Simulation summary

Task: estimate the DFT (LDA) result for Ti4N3O [Cmmm].
Answer: density of states N(E) averaged over approximately E_F ± 0.2 eV 0.381 states/eV per atom

Q: What does HISS give for Hf₂VRu [P4/mmm] (remark: not the ground state)?
A: The density of states N(E) averaged over approximately E_F ± 0.2 eV is 0.217 states/eV per atom, the spin polarization ratio near the Fermi energy is -64.79 % and the largest atomic spin magnetic moment is 2.489 Bohr magnetons.

Q: What does DFT (PBEsol) give for Zr₂Ti₃VO₂ [Imm2]?
A: The density of states N(E) averaged over approximately E_F ± 0.2 eV is 0.663 states/eV per atom.

Q: What does DFT (r2SCAN) give for D023 Pd₃In ((100)-plane biaxial strain: +2%, cell clamped out of plane) (remark: doubtful: the average over energy may be far from the value at the Fermi level itself, and can even change the other way)?
A: The density of states N(E) averaged over approximately E_F ± 0.2 eV is 0.317 states/eV per atom.

Task: estimate the rVV10 result for Ge₃S₄Se₂ [P3m1].
Answer: density of states N(E) averaged over approximately E_F ± 0.2 eV 0.202 states/eV per atom, G_H 17.52 GPa, Hill-averaged Young's modulus 45.79 GPa, single-crystal elastic constant C11 110.4 GPa, single-crystal elastic constant C12 48.15 GPa and single-crystal elastic constant C13 18.57 GPa

Q: What does optPBE-vdW give for Pt₂CuAl [P4/mmm]?
A: The density of states N(E) averaged over approximately E_F ± 0.2 eV is 0.199 states/eV per atom and the average Fermi velocity is 5.940 10⁵ m/s.

Task: estimate the DFT (PBEsol) result for Ca2ZnGa [Fm-3m].
Answer: density of states N(E) averaged over approximately E_F ± 0.2 eV 0.560 states/eV per atom, average Fermi velocity 6.733 10⁵ m/s, orientationally averaged unscreened plasma frequency 5.383 eV and directionally averaged resistivity–mean free path product 12.70 10⁻¹⁶ Ω m²

Task: estimate the HSE03 result for WMo3 [Immm].
Answer: density of states N(E) averaged over approximately E_F ± 0.2 eV 0.457 states/eV per atom and average Fermi velocity 7.818 10⁵ m/s

Q: What does BEEF-vdW give for Mg₇Zn [P-6m2] (remark: doubtful: the k-mesh, or the interpolation on it, may be too coarse)?
A: The density of states N(E) averaged over approximately E_F ± 0.2 eV is 0.326 states/eV per atom.

Task: estimate the DFT (r2SCAN) result for Zr₂WMo₃ [R-3m].
Answer: density of states N(E) averaged over approximately E_F ± 0.2 eV 0.497 states/eV per atom, orientationally averaged unscreened plasma frequency 5.012 eV, Drude ħω_p (ab-plane component) 5.073 eV, free-carrier plasma energy in the c direction 4.888 eV, directionally averaged resistivity–mean free path product 12.46 10⁻¹⁶ Ω m² and basal-plane ρλ 12.11 10⁻¹⁶ Ω m²

Q: What does DFT (r2SCAN) give for CaF2-type NiSi₂?
A: The density of states N(E) averaged over approximately E_F ± 0.2 eV is 0.274 states/eV per atom, the average Fermi velocity is 6.650 10⁵ m/s, the orientationally averaged unscreened plasma frequency is 5.368 eV and the directionally averaged resistivity–mean free path product is 13.76 10⁻¹⁶ Ω m².
As measured, NiSi2 (Fm-3m) has a plasma energy of 4.6 eV.

Task: estimate the PBEsol+SOC result for TaMnIrNi [Pmmm] (in the unit cell of VMnIrNi).
Answer: density of states N(E) averaged over approximately E_F ± 0.2 eV 0.868 states/eV per atom, largest atomic spin magnetic moment 1.970 Bohr magnetons and largest single-atom μ_orb (magnitude) 0.026 Bohr magnetons